Computed values

We ran HSE06 on InAl3Sb4 (P-43m) (at 2 GPa) and found that its theoretical minimum direct energy gap is 1.495 eV.
We ran LDA on AlTe (No. 166) and found that its theoretical minimum direct energy gap is 1.411 eV.
When wurtzite BeO (P63mc) (-2% biaxial strain in the (10-10) plane) is calculated with MN12-SX, the theoretical minimum direct energy gap is 9.879 eV. As measured, unstrained BeO (P63mc) has a band gap of 10.6 eV.
We ran SCAN+rVV10 on Cd5SSe4 (No. 82) and found that its theoretical minimum direct energy gap is 0.976 eV.
When AlO4Ta (No. 109) is calculated with evGW0@r²SCAN, the theoretical minimum direct energy gap is 4.863 eV.
When Li2SiS3 (Cmc21) is calculated with DSH, the theoretical minimum direct energy gap is 5.313 eV.
We ran B1WC on Mg2SeTe (No. 156) (-1.5% (0001) biaxial strain) and found that its theoretical minimum direct energy gap is 2.563 eV.
We ran HSE06 on AgNbO3 (No. 167) and found that its theoretical minimum direct energy gap is 2.561 eV. Experiment gives AgNbO3 (Pbcm) a band gap of 2.8 eV (polycrystal, UV-vis absorption).
When AgAl2CuSe4 (No. 82) is calculated with LC-ωPBE, the theoretical minimum direct energy gap is 7.101 eV, the Hill-averaged shear modulus G_H is 26.35 GPa, the Hill Young's modulus E_H is 70.39 GPa, the c11 is 94.21 GPa, the c12 is 57.87 GPa and the c13 is 61.06 GPa.
When AsGaSZn (No. 160) (+1.5% (0001) biaxial strain) is calculated with DD-RSH-CAM, the theoretical minimum direct energy gap is 1.986 eV.
When Be4Pb2S3Se3 (No. 156) (lattice parameters set to Hg2Be4S3Se3 values) is calculated with r²SCAN+rVV10, the theoretical minimum direct energy gap is 0.414 eV.
When Al5PSb4 (No. 82) (-2.4% (001) biaxial strain) is calculated with r2SCAN, the theoretical minimum direct energy gap is 1.607 eV.
When GeS4Sb2 (No. 166) (-2% (0001) biaxial strain) is calculated with HSE06, the theoretical minimum direct energy gap is 0.764 eV.
We ran HSE06 on Ca2O4Pd (No. 65) and found that its theoretical minimum direct energy gap is 3.189 eV.
When CaAl4As4Se (R3m) is calculated with HSE06, the theoretical minimum direct energy gap is 1.942 eV.
When CdHOBr (P63mc) is calculated with HSE06, the theoretical minimum direct energy gap is 2.838 eV.